Calculated properties

[r2SCAN meta-GGA] Ca7Mg10Al16Te40 (R3, rhombohedral): magnetic moment = 0.00 μB/atom
[r2SCAN+rVV10] zincblende manganese monoselenide: largest atomic moment = 4.23 μB, magnetisation = 0.00 T, lead of parallel spins over the best other order = -149 meV per magnetic atom
[GGA-PBEsol] BaLaY4O8 (Pmn2_1, orthorhombic): surface energy of the lowest termination of the easiest face = 0.63 J/m², work function of the lowest termination of the easiest face = 1.95 eV
[r2SCAN meta-GGA] La3GdW6O23S (P1): density = 6.65 g/cm³, energy above competing phases = 29 meV/atom, cohesive energy = 6.65 eV/atom
[r2SCAN meta-GGA] Mg2Ta2Mo3Si2N10 (C2/m), (001) surface: surface energy = 0.06 J/m2
[r2SCAN+rVV10] LiScNiGe(2 1 0) surface (F-43m, cubic), no spin: work function = 3.32 eV
[r2SCAN meta-GGA] WRu(0001) surface (P-3m1, trigonal): adsorption energy of whole H2O in r2SCAN = -0.41 eV
[r2SCAN meta-GGA] Ga3RhO6 (R-3): formation energy = -1.75 eV/atom
[r2SCAN meta-GGA] Ti4Co2Au2Zn (I4/mmm): volume = 15.1 Å³/atom
[r2SCAN meta-GGA] TiWFe2Os2Al2 (I-42d), (110) surface, no spin: work function = 4.77 eV
[HSE06 hybrid DFT] Pb2HfO6 (Pbcn, orthorhombic): calculated band gap = 2.08 eV
[GGA-PBEsol] pyrochlore yttrium digermanate(2 1 1) surface (Fd-3m, cubic): ionization potential = 5.34 eV
[r2SCAN meta-GGA] CaBi2O(BO3)2 (Pnma): electronic permittivity by r2SCAN = 4.29
[r2SCAN meta-GGA] Mn3Cu (P4/nmm, tetragonal): largest atomic moment = 3.88 μB, magnetisation = 0.00 T, size of the spin polarisation at Fermi level = 0.00 %
[r2SCAN+U] tungstia (I23, cubic): volume = 13.4 Å³/atom [experiment: WO3 (P21/c): volume 13.22 Å³/atom (diffraction)]
[HSE06 hybrid DFT] Cs2Mg25Te26 (P-4m2, tetragonal): calculated band gap = 2.43 eV
[GGA-PBEsol] Ba3Sr4Ge13 (P2_1/m, monoclinic): density = 5.46 g/cm³, energy above competing phases = 33 meV/atom, states at Fermi level = 0.28 per eV per atom
[NEVPT2] MgPdTeO6 (P42nm): energy of Ni²⁺'s ³T2 band = 1.25 eV, energy of Ni²⁺'s ³T1(F) band = 2.11 eV, energy of Ni²⁺'s ³T1(P) band = 3.67 eV
[r2SCAN meta-GGA] NaCa3Si8 (R-3m, rhombohedral): volume = 22.4 Å³/atom
[r2SCAN meta-GGA] TiCoGa5 (P4/mbm, tetragonal): magnetic moment = 0.00 μB/atom
[r2SCAN+D4] vulcanite cupric telluride: shear modulus = 15 GPa, Young's modulus = 39 GPa
[r2SCAN meta-GGA] GdMgBO4 (Pnma, orthorhombic): formation energy = -3.16 eV/atom
[the study of doping limits (r2SCAN, against HSE06's band edges)] Y3BiO6 (Ia-3, cubic): p-type doping limit above the valence-band top = 0.25 eV, n-type doping limit below the conduction-band bottom = 1.71 eV
[r2SCAN meta-GGA] Pd3PtSb4 (P6_3/mmc, hexagonal): formation energy = -0.43 eV/atom